Computed values

* Na5Sb5P6H2 (Cm): PBE enthalpy of formation -0.07 eV/atom
* MnFe2Ni3 (Pmmm), -0.75% biaxial strain in the (100) plane: PBEsol magnetic moment per atom 1.33 Bohr magnetons per atom
* maslovite (BiPtTe), +0.5% biaxial strain in the (001) plane: SevenNet-0 (machine-learned potential) strain energy per atom 0.339 meV/atom, average in-plane stress (σxx + σyy)/2 (tensile > 0) 0.420 GPa
* lonsdaleite Ge, -2.4% biaxial strain in the (10-10) plane: PBE0 calculated direct band gap 0.609 eV
* ZnMgO2 (R-3m): SevenNet-0 (machine-learned potential) average volume per atom 9.9 A^3/atom
* rutile SnO2 (P42/mnm): PBEsol average volume per atom 12.1 A^3/atom; vs experiment: volume 11.91 Å³/atom (diffraction)
* Al3Mn6ZrAs3 (P-6m2), +4.5% biaxial strain in the (0001) plane: PET-OMat-S (machine-learned potential) average volume per atom 15.3 A^3/atom
* HgNaCl2 (P4/mmm): AM05 enthalpy of formation -0.97 eV/atom